the (010) InGa4P3As2 surface in #8 (4.0 Å thick film) was studied in HSE06@PBE, where its theoretical minimum vertical band gap equals 2.536 eV. the (0001) β-Sn3N4 surface (5.2 Å thick film) was studied in PBE+D3(BJ) (remark: doubtful: the gap is so narrow that the bands may be crossed or inverted), where its theoretical minimum vertical band gap equals 0.213 eV. Experimentally, bulk Sn3N4 (Fd-3m) has a band gap of 1.6 eV (powder, soft X-ray absorption and emission spectroscopy). Within GLLB-SC, ZrSSe in C2/m is found to have a theoretical minimum vertical band gap of 1.563 eV. the (100) TiPdAlAs surface in #31 (3.6 Å thick film) was studied in DFT (PBE) (remark: doubtful: the gap is so narrow that the bands may be crossed or inverted), where its theoretical minimum vertical band gap equals 0.219 eV. A two-dimensional crystal of WSeTe in #164 (3 monolayers) was studied in DFT-LDA, where its theoretical minimum vertical band gap equals 1.197 eV. the (11-20) NaYS2 surface in #166 (6.0 Å thick film) was studied in optB88-vdW, where its theoretical minimum vertical band gap equals 1.647 eV. Within r2SCAN meta-GGA, LiCuCl2 in #156 is found to have a theoretical minimum vertical band gap of 1.787 eV. Within HSE06@PBE, a (11-20)-oriented film of CdZnO2 (~8 Å thick, indexed on the ordered crystal's axes, outermost Cd replaced by Sn) is found to have a theoretical minimum vertical band gap of 2.424 eV.